monoclinic Co3Mn2O6(OH)4 (space group Cm, monoclinic) | r²SCAN+rVV10 | calculated E_g (direct): 0.73 eV
double perovskite Cs2NaInF6 | r²SCAN+rVV10 | magnetic moment: 0.00 μ_B/atom
cubic cesium manganese fluoride (space group Pm-3m, cubic) | r²SCAN+U+rVV10 | site magnetic moment (max.): 4.29 μ_B | saturation magnetisation μ_0M_s: 0.00 T | ferromagnetic stabilization energy relative to the lowest competing magnetic order: -24 meV per magnetic atom [expt.: ordered moment 4.77 μB (for Mn, 10 K, neutron powder diffraction)]
Ba3AsI3 (space group Pm-3m) | HSE06 | calculated E_g (direct): 1.40 eV
hexagonal Ti2Ta3SiC4 (space group P6_3/mmc, hexagonal) | PBE | mean atomic volume: 12.0 Å³ per atom
CsC (space group Pnma) | r²SCAN+rVV10 | magnetic moment: 0.00 μ_B/atom
monoclinic LaYI3 (space group C2/m, monoclinic) | HSE06 | calculated band gap: 0.79 eV
CdFe2SiN4 (space group Pmn21) | r2SCAN | ρ: 5.49 g/cm^3 | decomposition energy ΔE_d (compound minus competing phases): 60 meV/atom | cohesive energy: 4.66 eV per atom
orthorhombic CsFeO2 (space group Ima2, orthorhombic), transition: Néel | r²SCAN+rVV10 fit to orders, Monte Carlo | T_N from exchange constants fitted to spin-configuration energies: 1195 K
monoclinic NaNi3AlO5 (space group P2/m, monoclinic) | r2SCAN | ΔE_f: -1.78 eV per atom
monoclinic CuReO4 (copper(I) perrhenate) (space group Cc, monoclinic) | r2SCAN | magnetic moment: 0.00 μ_B/atom
Ba3Fe2TiO9 (space group P3m1) | r2SCAN | ρ: 6.33 g/cm^3 | cohesive energy: 5.64 eV per atom
monoclinic NbBr5 (niobium pentabromide) (space group C2/m, monoclinic) | r2SCAN | ρ: 4.02 g/cm^3 | decomposition energy ΔE_d (compound minus competing phases): -108 meV/atom | cohesive energy: 3.21 eV per atom [expt.: NbBr5 (phase not stated): density 4.36 g/cm³]
orthorhombic Si3O5F2 (space group Ama2, orthorhombic) | r2SCAN | static relative permittivity: 2.5
Ag3V2F14 (space group R-3) | r²SCAN+U | ρ: 3.70 g/cm^3 | decomposition energy ΔE_d (compound minus competing phases): 26 meV/atom | DOS at the Fermi level: 0.29 per eV per atom
trigonal BaCdS2 (space group P3_121, trigonal) | HSEsol | magnetic moment: 0.00 μ_B/atom
monoclinic Mn2PO5 (space group C2/c, monoclinic) | a learned potential, on a structure that the potential relaxed and DFT didn't | mean atomic volume of the structure optimised with a machine-learned potential and not with DFT: 11.33 Å³ per atom | ΔE_f with both energy and relaxation from an ML potential instead of DFT: -2.352 eV per atom | energy relative to competing phases from a machine-learning potential, on a geometry optimized with the potential but not with DFT: 25 meV/atom
hexagonal KNbS2 (space group P6_3/mmc, hexagonal) | r²SCAN+rVV10 | mean atomic volume: 19.9 Å³ per atom [expt.: volume 19.65 Å³/atom (diffraction)]
tetragonal Th2SbON (space group I-4m2, tetragonal) | DD-r²SCANH with spin-orbit coupling | lowest direct band-to-band transition energy minus band gap in DD-r2SCANH: 0.00 eV
rhombohedral CoCrO3 (space group R-3, rhombohedral) | r²SCAN+U | site magnetic moment (max.): 2.36 μ_B | saturation magnetisation μ_0M_s: 0.00 T | ferromagnetic stabilization energy relative to the lowest competing magnetic order: -49 meV per magnetic atom
cubic Li2Co3F8 (space group P4_332, cubic) | r²SCAN+U | ρ: 3.78 g/cm^3 | decomposition energy ΔE_d (compound minus competing phases): 39 meV/atom
tetragonal Zr6Ru2Cu (space group I4/mcm, tetragonal), NM calculation | r2SCAN | ρ: 7.66 g/cm^3 | cohesive energy: 5.93 eV per atom | DOS at the Fermi level: 1.378 per eV per atom
CsTlO2 (space group C2/c) | HSE06+D3 | magnetic moment: 0.00 μ_B/atom
orthorhombic La3NSe3 (space group Pnma, orthorhombic) | r2SCAN | magnetic moment: 0.00 μ_B/atom
Cs2TlNiO4 (space group C2/m) | r²SCAN+U | calculated band gap: 1.75 eV
tetragonal Cs4Sn9 (space group I4mm, tetragonal), NM calculation | PBE | ρ: 4.32 g/cm^3 | cohesive energy: 2.68 eV per atom
OsSbTe (space group P21/c) | HSE06 with spin-orbit coupling | calculated band gap: 1.32 eV
monoclinic MgFe(SO4)2 (space group C2/m, monoclinic) | r²SCAN+U | magnetic moment: 0.00 μ_B/atom
monoclinic RbGeH3 (germylrubidium) (space group P2_1/m, monoclinic) | G₀W₀@r²SCAN | calculated smallest vertical QP gap minus fundamental QP gap (G₀W₀ without e–h interaction): 0.23 eV
rhombohedral NbMo2Te5I (space group R3m, rhombohedral) | HSE06 with spin-orbit coupling | ΔE_g (smallest vertical gap minus band gap, HSE06 with SOC): 0.00 eV | HSE06 band gap reduction due to spin-orbit coupling: 0.15 eV
hexagonal KSnAs (space group P6_3mc, hexagonal) | r2SCAN | ρ: 4.07 g/cm^3 | cohesive energy: 2.83 eV per atom
Cs2Rh2F13 (space group P-1) | r2SCAN | site magnetic moment (max.): 1.02 μ_B | saturation magnetisation μ_0M_s: 0.00 T | ferromagnetic stabilization energy relative to the lowest competing magnetic order: -1 meV per magnetic atom